First-principles data

Within GGA-PBEsol, monoclinic HfO2 (at 3 gigapascals) (remark: doubtful) is found to have a direction-averaged hole mass m_h (harmonic mean) of 3.076 mₑ.

Cd3ZnTe2Se2 (Cmm2) (+1.5% uniaxial strain along [010]) was studied in PET-OMAD-S (machine-learned potential), where its strain energy per atom equals 0.925 meV/atom and its applied uniaxial stress (σ > 0 for tension) equals 0.681 GPa.

Within rVV10, GaScBN3 (No. 38) is found to have a ρ of 3.965 g/cm3, an average nearest-neighbor distance of 1.703 Å, a cell parameter a of 5.552 Å, a b of 2.951 Å, a c of 17.13 Å and a mean distance d_avg of the 3 nearest atoms from the Sc site of 2.033 Å.

Within HSEsol, a freestanding sheet of Ga4Se3S (in-plane strain: +1%, biaxial) is found to have a calculated lowest direct band-gap energy E_dir of 2.927 eV.

As measured, unstrained CsH2PO4 (P21/m) has a refractive index of 1.524 (at 589 nm, greatest principal value, optical microscopy). CsH2PO4 (No. 4) ((001) in-plane biaxial strain of -2.4%) was studied in r²SCAN, where its softest optical mode frequency at q = 0 (negative if unstable) equals 44.29 1/cm, its ε_∞ (isotropic average) equals 2.354 and its static refractive index n(0) averaged over directions equals 1.534.

Within GGA-PBE, Sc2InGa2N5 (No. 166) is found to have a direction-averaged hole mass m_h (harmonic mean) of 0.703 mₑ.

HfW2VO8 (No. 115) was studied in optB88-vdW (remark: doubtful: it includes the strain energy of another functional's geometry), where its enthalpy of formation equals -2.74 eV atom⁻¹.

EuSiCO (No. 156) was studied in DFT-LDA, where its mean density of states in a window of roughly ±0.2 eV centred on E_F equals 0.933 states/eV per atom, its average Fermi velocity equals 1.566 10⁵ m/s, its spin polarisation of the electronic states near the Fermi level equals 66.73 % and its maximum site-projected spin moment equals 6.170 μB.

Within CHGNet 0.3.0 (machine-learned potential), VS2 (Pa-3) (+2% biaxial strain in the (001) plane, other dimensions held) is found to have a strain energy per atom of 10.90 meV/atom and a mean in-plane stress σ_∥ (positive = tensile) of 5.052 GPa.

Measurements on Ni (Fm-3m) at ambient pressure find a volume of 10.94 Å³/atom (293 K, diffraction). Within MEAM (force field), body-centered cubic Ni (at 4.5 gigapascals) is found to have a volume of 10.7 Å3/atom.

Ba3Pb3Ta4S16 (No. 12) was studied in HSE, where its calculated lowest direct band-gap energy E_dir equals 2.710 eV.

SiGe (Iba2) was studied in r²SCAN, where its volume equals 19.6 Å3/atom.

When unstrained CoSi2 (Fm-3m) is measured, the volume is 12.87 Å³/atom (diffraction). Within GFN1-xTB (tight binding), fluorite-type CoSi2 ((110) in-plane biaxial strain of -2.25%) is found to have a volume of 13.4 Å3/atom.

In experiments on GeO2 (P42/mnm), the bulk modulus is 257.6 GPa (rutile, ultrasonics). Within PET-OMat-S (machine-learned potential), rutile GeO2 (P42/mnm) is found to have a bulk modulus K of 198 GPa.

Within SevenNet-0 (machine-learned potential), NiCuSn2 (No. 58) is found to have an enthalpy of formation of -0.15 eV atom⁻¹.

A freestanding sheet of Pt3Te2 (in-plane strain: +2%, biaxial) was studied in revPBE, where its work function φ equals 3.98 eV.

tetragonal perovskite PbTiO3 (at 4 gigapascals) was studied in GGA-PBE (remark: doubtful), where its electron effective mass equals 0.81 mₑ.

Hf2ZrSe6 (P-3m1) was studied in HSE06@PBE, where its calculated lowest direct band-gap energy E_dir equals 2.036 eV.

Within GGA-PBEsol, HfZrO4 (Pc) (-0.8% biaxial strain in the (001) plane) is found to have an electron effective mass of 1.68 mₑ.

orthorhombic KNbO3 (+2.25% shear, axes [100] and [010]) was studied in MACE-MPA-0 (machine-learned potential), where its strain energy per atom equals 1.712 meV/atom and its shearing stress equals 1.772 GPa.

Within LAK, HfTi2VSi4 (Pmmm) (remark: doubtful: it includes the strain energy of another functional's geometry) is found to have an enthalpy of formation of -0.32 eV atom⁻¹.

Within PBE+U, Mg2Cr2Nb2O9 (No. 5) is found to have a cell parameter a of 9.186 Å, a b of 5.252 Å, a c of 14.41 Å and an interaxial angle β in the conventional cell of 90.40 deg.

In the lab, BiFeO3 (R3c) at ambient pressure shows an ordered moment of 3.75 μB (for Fe). rhombohedral BiFeO3 (at 15 gigapascals) was studied in LDA+U, where its maximum site-projected spin moment equals 4.209 μB.

Within GGA-PBE, a freestanding sheet of Sn3Se4S2 (in-plane uniaxial ε = +1%, ⊥ shortest lattice translation) is found to have a calculated energy gap of 0.95 eV.